DFT results

| Formula | Space group | Case | Method | Result | measured |
|---|---|---|---|---|---|
| Bi2GaIn | P-4m2, No. 115 | - | DFT-PBEsol | atomic volume 27.4 Å^3/atom | - |
| Al3Lu | P6_3/mmc, No. 194 | (0001)-oriented surface, 4.6 Å thick layer | MACE-MPA-0 (machine-learned potential) | γ_surf 1.07 J m⁻² | - |
| La2O2Bi2Se3S | - | 2D sheet | DFT-PBE | heat of formation -1.74 eV/atom | - |
| wurtzite gallium nitride | P6_3mc, No. 186 | (10-10)-oriented surface, 5.5 Å thick layer | DFT-PBEsol | electron affinity (EA) 3.87 eV | electron affinity = 4.06 eV ((10-10) face, scanning tunnelling spectroscopy in vacuum) |
| Na3Cl2I | P-3m1, No. 164 | (10-10)-oriented surface, 11.0 Å thick layer | vdW-DF2 | electron affinity (EA) 2.89 eV | - |
| ScLiS2 | R-3m, No. 166 | Sb at the S position, substitution level 1/14 | DFT-PBEsol | M_tot per cell 0.924 μ_B; largest local spin magnetic moment μ_spin 0.220 μ_B | - |
| reidite (zirconium silicate) | - | (001)-oriented surface, 5.2 Å thick layer | DFT-PBEsol | avg. NN distance rNN 1.731 Å; distance between the top and bottom atomic planes of the slab 4.274 Å; shortest interatomic contact 1.659 Å | - |
| Nb2TaCN2 | Imm2, No. 44 | - | DFT-PBE | DOS near EF (about ±0.2 eV) 0.324 states/eV per atom; polycrystalline shear modulus in the Voigt-Reuss-Hill approximation 152.2 GPa; Hill-averaged Young's modulus 388.9 GPa | - |